## orthorhombic silica in P2<sub>1</sub>2<sub>1</sub>2<sub>1</sub>, #19, (001) biaxial strain, ε<sub>∥</sub> = +1%, ε<sub>⊥</sub> = 0
PBEsol results
average nearest-neighbor distance ⟨d<sub>NN</sub>⟩: 1.619 Å
shortest bond length from O to its first coordination sphere: 1.619 Å
longest O bond length in the first coordination shell: 1.620 Å

## orthorhombic K<sub>2</sub>FeSe<sub>2</sub> in Ibam, #72
LDA results
net magnetization: 0.8 μB per atom

## Au2InBi in Pmmm
PET-OMat-S (machine-learned potential) results
bulk modulus K: 58 GPa

## rhombohedral Mn<sub>5</sub>Ga<sub>2</sub>C<sub>3</sub> in R-3m, #166, in the Ti<sub>5</sub>Ga<sub>2</sub>C<sub>3</sub> lattice
PBEsol results
net magnetization: 1.1 μB per atom

## monoclinic FeCoPt<sub>6</sub>Ni<sub>6</sub> in Cm, #8
MACE-MPA-0 (machine-learned potential) results
formation energy: 0.0 eV/atom

## monoclinic cesium uranyl chloride in C2/m, #12, +4.5% (010) biaxial strain
r²SCAN results
low-frequency dielectric constant: 7

## trigonal Ca<sub>2</sub>SnTe<sub>3</sub> in P-3m1, #164
r²SCAN results
elastic stiffness constant C<sub>13</sub>: 29.23 GPa
elastic stiffness constant C<sub>33</sub>: 67.11 GPa
elastic stiffness constant C<sub>44</sub>: 35.01 GPa
Voigt-Reuss-Hill Poisson ratio ν<sub>VRH</sub>: 0.241
speed of sound (longitudinal, polycrystalline): 3.911 km/s
S-wave velocity of the polycrystalline material: 2.286 km/s

## tetragonal V<sub>2</sub>CrMo in P4/mmm, #123, in the V<sub>2</sub>CrMn lattice
r²SCAN results
net magnetization: 0.0 μB per atom

## orthorhombic Sc<sub>3</sub>AlIn<sub>2</sub>F<sub>14</sub> in Imm2, #44
HSE06 results
calculated minimum direct energy gap: 4.757 eV
median optical excitation energy: 10.11 eV

## tetragonal tantalum phosphide in I4<sub>1</sub>md, #109, uniaxial strain ∥ [110]: +1.6%, transverse dimensions constant
LDA results
calculated band gap: 0.0 eV
experiment: unstrained TaP (I41md): band gap = 0 eV (metallic, no gap)

## orthorhombic LiAgAl<sub>2</sub>Sn<sub>2</sub>Se<sub>8</sub> in Imm2, #44
HSE06 results
calculated band gap: 0.8 eV

## tetragonal HgAl<sub>2</sub>O<sub>4</sub> in P-42m, #111
MACE-MPA-0 (machine-learned potential) results
bulk modulus K: 99 GPa